Task: estimate the optB88-vdW result for VCrIr3Co3 [P-6m2] (remark: doubtful).
Answer: net magnetization 0.15 μB per atom

Q: What does MACE-MPA-0 (machine-learned potential) give for La₄Au₂O [I4/mmm]?
A: The formation energy per atom is -1.30 eV per atom.

Task: estimate the r2SCAN result for double perovskite Ba₂ScNbO₆ [Fm3̄m].
Answer: calculated E_gap 3.22 eV

Task: estimate the PBEsol+SOC result for TiMnTe4 [P-3m1] (+2.25% shear strain between [11-20] and [0001]).
Answer: average DOS within approximately ±0.2 eV of the Fermi level 0.667 states/eV per atom, largest local magnetic moment (spin contribution) 3.025 μ_B and maximum absolute local orbital moment 0.077 μ_B

Task: estimate the PBEsol result for Rb₂NbSeCl₅ [I4mm] (2 GPa).
Answer: calculated E_gap 1.26 eV

Task: estimate the HSE06 result for CoPdAs [F-43m] (remark: doubtful: a missing or small moment may come from starting with too little spin, or none).
Answer: elastic stiffness c44 54.84 GPa

Task: estimate the HSE06 result for 2H-CuAlO2 [P63/mmc].
Answer: calculated E_gap 3.51 eV

Task: estimate the PET-OMAD-S (machine-learned potential) result for CaLaBiTe [R3m].
Answer: volume 33.7 Å³/atom

Task: estimate the rSCAN result for HfAuZn₂ [F4̄3m].
Answer: formation energy per atom -0.30 eV per atom

Task: estimate the r2SCAN result for HfPtSSe3 [Pm] (remark: doubtful: it includes the strain energy of another functional's geometry).
Answer: formation energy per atom -0.95 eV per atom

Q: What does r2SCAN+rVV10 give for scheelite-type scandium vanadate [I4₁/a] (under biaxial strain of +0.75% in the (001) plane)?
A: The calculated Eg (direct) is 2.755 eV.
When unstrained ScVO4 (I41/amd) is measured, the optical gap is 3.49 eV (77 K, lowest band of the luminescence excitation spectrum).

Q: What does vdW-DF3-opt2 give for MgZnHfO₄ [Cm]?
A: The hole effective mass mh* harmonically averaged over directions is 1.163 mₑ.